MgCdTe2 [Cm] by HSE06 hybrid DFT → calculated band gap E_g 2.3 eV
O1-NiO2 by HSE06+D3(BJ) → calculated largest energy gap near the Fermi level 2.433 eV, calculated gap between the highest occupied and lowest unoccupied levels 2.433 eV
cubic Fr2NaFeCl6(110) surface [Fm-3m, cubic], 14.6 Å film by r2SCAN meta-GGA → E_vac − E_VBM 6.6 eV
hexagonal In2Se [P63/mmc, hexagonal] by r2SCAN+SOC → average volume per atom 28 Å3/atom
tetragonal GdPtSi(110) surface [I41md, tetragonal], 4.3 Å film by HSE06 hybrid DFT → work function 3.6 eV
Rh2AsBi [P21/c] by r2SCAN meta-GGA → average volume per atom 19 Å3/atom
rhombohedral MnIr2Al4(0001) surface [R-3m, rhombohedral], 13.4 Å film by rev-vdW-DF2 → net spin moment 0.4 μB per atom
lime (CaO) by evGW0@r2SCAN → calculated largest energy gap near the Fermi level 6.287 eV, calculated gap between the highest occupied and lowest unoccupied levels 6.287 eV; vs lab value: band gap 7.0 eV
monoclinic MgCd3Hg4Te8 [Pm, monoclinic] by r2SCAN meta-GGA → a 8.004 Å, unit-cell edge length b 4.635 Å, c-axis length 15.19 Å
tetragonal LaIrSbO(101) surface [P4/nmm, tetragonal], 7.6 Å film by r2SCAN meta-GGA → γ_surf 1.0 J m⁻²
triclinic Cd2ZnS2Se [P1, triclinic], Hg atom occupying a Cd lattice site (site 4 of 4), 1 in 8 by GGA-PBEsol → calculated largest energy gap near the Fermi level 0.628 eV, calculated gap between the highest occupied and lowest unoccupied levels 0.628 eV
tetragonal Mg12RhIn3 [P4/mmm, tetragonal] by r2SCAN meta-GGA → a 4.419 Å, c-axis length 17.15 Å
monoclinic Y5HfN6(010) surface [C2/m, monoclinic], 5.1 Å film by HSE12s → electronic DOS in a window of about ±0.2 eV centered on the Fermi energy 0.205 states/eV per atom
BiAsSe3 [R3m], Ni substituting for As, 1 in 7 by DFT-LDA (remark: doubtful: the moment doesn't fit the electron count, so bands are partly filled on this k-mesh) → total spin moment per cell 1.387 μ_B, highest spin magnetic moment among all atomic sites 0.781 μ_B
orthorhombic Ta2W [Cmcm, orthorhombic] by r2SCAN meta-GGA → electronic DOS in a window of about ±0.2 eV centered on the Fermi energy 0.804 states/eV per atom
tetragonal RuPt5(101) surface [P4/mmm, tetragonal], 8.0 Å film by LDA (VWN) (remark: doubtful: it includes the strain energy of another functional's geometry) → γ_surf 2.5 J m⁻²